Simulation summary

Q: What does PBEsol give for Cd2SO (space group P4/mmm, tetragonal) ((110) in-plane biaxial strain of +1%)?
A: The mean atomic volume is 17 Å^3/atom.

Q: What does PBE give for ReO3-type tungsten(VI) oxide ((001) in-plane biaxial strain of -0.5%)?
A: The mean atomic volume is 14 Å^3/atom.
In the lab, unstrained WO3 (P21/c) shows a volume of 13.24 Å³/atom (diffraction).

Task: estimate the PBE+D3(BJ) result for TiS2 (space group P-3m1) (on the lattice of SnS2).
Answer: compression modulus 10 GPa
Experiment gives TiS2 (P-3m1) a bulk modulus of 45.9 GPa (by x-ray diffraction under pressure).

Task: estimate the LDA result for AlGa2P2As (space group P3m1, trigonal).
Answer: calculated smallest direct gap 1.384 eV

Q: What does BLYP give for YBiCr2O6 (space group R3)?
A: The largest atomic spin magnetic moment is 2.801 μ_B.

Q: What does PBE+D3 give for LaBiAl2O6 (lanthanum bismuth aluminum oxide) (space group I-42m, tetragonal) ((001) in-plane biaxial strain of +1.5%)?
A: The E_strain is 4.253 meV per atom and the average in-plane stress (tensile positive) is 4.236 GPa.

Q: What does PET-MAD-S 1.6 (machine-learned potential) give for Heusler LiAg2In (space group Fm-3m)?
A: The ΔEf is -0.2 eV per atom.

Task: estimate the r2SCAN result for tellurium (Te) (space group C2/m, monoclinic) (remark: doubtful: the k-mesh, or the interpolation on it, may be too coarse).
Answer: average DOS within approximately ±0.2 eV of the Fermi level 0.150 states/eV per atom

Task: estimate the PBE result for manganese aluminum boride MAB phase (uniaxial strain ∥ [100]: +1%).
Answer: average DOS within approximately ±0.2 eV of the Fermi level 0.512 states/eV per atom, spin polarization near EF 28.92 %, largest atomic spin magnetic moment 0.404 μ_B, E_strain 0.938 meV per atom and uniaxial stress σ (positive in tension) 3.530 GPa
When unstrained Mn2AlB2 (Cmmm) is measured, the ordered moment is 0.71 μB (for Mn, at 1.6 K, by neutron diffraction).

Q: What does SevenNet-0+D3(BJ) (machine-learned potential) give for Na3As (space group Fm-3m)?
A: The softest optical mode frequency at q = 0 (negative if unstable) is 89.71 cm-1.

Q: What does PBEsol give for CrNiF4 (chromium nickel fluoride) (space group Cmmm, orthorhombic) (remark: not the ground state)?
A: The mean atomic volume is 11 Å^3/atom.

Q: What does PBEsol give for NiCdO4 (nickel cadmium oxide) (space group Imma, orthorhombic) (P = 9 GPa)?
A: The average DOS within approximately ±0.4 eV of the Fermi level is 0.252 states/eV per atom.

Task: estimate the r2SCAN result for CdSnSb2 (space group I-42d) (-1.5% biaxial strain in the (001) plane).
Answer: E_strain 2.851 meV per atom and average in-plane stress (tensile positive) -0.843 GPa

Task: estimate the GW (G0W0@PBE) result for AlGa2As2Sb (space group I-4m2, tetragonal).
Answer: calculated band-gap energy 0.9 eV

Q: What does LDA (VWN) give for Th2Sb2SeS (space group P21/m) (at 3 GPa)?
A: The average DOS within approximately ±0.4 eV of the Fermi level is 0.588 states/eV per atom.

Q: What does r2SCAN give for Ni (space group Fm-3m)?
A: The θD from the mean sound velocity is 521.2 K.
As measured, it has a Debye temperature of 477 K (compiled low-temperature limit).